{"formula": "orthorhombic CaN₄", "sg": "Cmmm", "xc": "r2SCAN", "largest atomic moment [μB]": 0.14, "magnetisation [T]": 0.00, "size of the spin polarisation at Fermi level [%]": 0.00, "lead of parallel spins over the best other order [meV per magnetic atom]": -14}
{"formula": "InVI3", "sg": "Cmcm", "xc": "r2SCAN+rVV10", "remark": "the magnetic order is undecided", "largest atomic moment [μB]": 2.67, "magnetisation [T]": 0.21, "lead of parallel spins over the best other order [meV per magnetic atom]": 0.0}
{"formula": "monoclinic La₂TiIrO₆", "sg": "P2₁/c", "xc": "r2SCAN", "largest atomic moment [μB]": 0.57, "magnetisation [T]": 0.00, "lead of parallel spins over the best other order [meV per magnetic atom]": -3}
{"formula": "orthorhombic V₃Ni₁₃Zn₂", "sg": "Cmmm", "xc": "r2SCAN", "remark": "the magnetic order is undecided", "largest atomic moment [μB]": 0.19, "magnetisation [T]": 0.00, "size of the spin polarisation at Fermi level [%]": 0.00, "lead of parallel spins over the best other order [meV per magnetic atom]": 0.0}
{"formula": "BaIrF6", "sg": "R-3", "xc": "r2SCAN", "remark": "the magnetic order is undecided", "largest atomic moment [μB]": 0.51, "magnetisation [T]": 0.10, "lead of parallel spins over the best other order [meV per magnetic atom]": 0.0}
{"formula": "tetragonal V₁₅TlS₂", "sg": "I4/mmm", "xc": "r2SCAN", "remark": "the magnetic order is undecided", "largest atomic moment [μB]": 1.25, "magnetisation [T]": 0.02, "size of the spin polarisation at Fermi level [%]": 5}
{"formula": "trigonal Y₂Fe₃Si₆", "sg": "P-3m1", "xc": "r2SCAN", "largest atomic moment [μB]": 1.46, "magnetisation [T]": 0.00, "size of the spin polarisation at Fermi level [%]": 0.00, "lead of parallel spins over the best other order [meV per magnetic atom]": -12}
{"formula": "NbSe2", "sg": "P-62c", "xc": "r2SCAN+rVV10", "remark": "the magnetic order is undecided", "largest atomic moment [μB]": 0.55, "magnetisation [T]": 0.15, "size of the spin polarisation at Fermi level [%]": 68, "lead of parallel spins over the best other order [meV per magnetic atom]": 0.0}
{"formula": "trigonal BaFeO₂F", "sg": "P3₁21", "xc": "HSE06", "largest atomic moment [μB]": 3.85, "magnetisation [T]": 0.00, "lead of parallel spins over the best other order [meV per magnetic atom]": -248, "observed": "BaFeO2F (6H hexagonal perovskite, P63/mmc): ordered moment = 3.65 μB (for Fe, 300 K, neutron powder diffraction)"}
{"formula": "cubic VMn₃Co₄", "sg": "Im-3m", "xc": "r2SCAN", "largest atomic moment [μB]": 3.29, "magnetisation [T]": 1.70, "size of the spin polarisation at Fermi level [%]": 69}
{"formula": "monoclinic Sr₂CoMnSi₂O₁₀", "sg": "P2₁/c", "xc": "r2SCAN", "largest atomic moment [μB]": 2.36, "magnetisation [T]": 0.00, "lead of parallel spins over the best other order [meV per magnetic atom]": -66}
{"formula": "monoclinic KCu₃Ni₃In(P₂O₇)₄", "sg": "P2", "xc": "r2SCAN+U", "largest atomic moment [μB]": 1.74, "magnetisation [T]": 0.00, "lead of parallel spins over the best other order [meV per magnetic atom]": -7}
{"formula": "rhombohedral Ac₄FeGa₃O₁₂", "sg": "R-3c", "xc": "r2SCAN+U", "largest atomic moment [μB]": 3.98, "magnetisation [T]": 0.00, "lead of parallel spins over the best other order [meV per magnetic atom]": -2}
{"formula": "half-Heusler MnNiSb", "xc": "r2SCAN", "largest atomic moment [μB]": 3.88, "magnetisation [T]": 0.93, "size of the spin polarisation at Fermi level [%]": 56, "lead of parallel spins over the best other order [meV per magnetic atom]": 162, "observed": "ordered moment = 3.85 μB (half-Heusler, for Mn, spin moment only, XMCD sum rules), saturation magnetisation = 0.84 T (cubic, 298 K)"}
{"formula": "hexagonal ErNb₄Se₈", "sg": "P6₃/mmc", "xc": "r2SCAN+rVV10", "remark": "4f moments left out; the magnetic order is undecided", "largest atomic moment [μB]": 0.09, "magnetisation [T]": 0.02, "size of the spin polarisation at Fermi level [%]": 21, "lead of parallel spins over the best other order [meV per magnetic atom]": 1}
{"formula": "triclinic NaSr₈Cu₃(AsO₄)₇(SO₄)", "sg": "P1", "xc": "r2SCAN+U", "remark": "the magnetic order is undecided", "largest atomic moment [μB]": 0.71, "magnetisation [T]": 0.01, "lead of parallel spins over the best other order [meV per magnetic atom]": -6}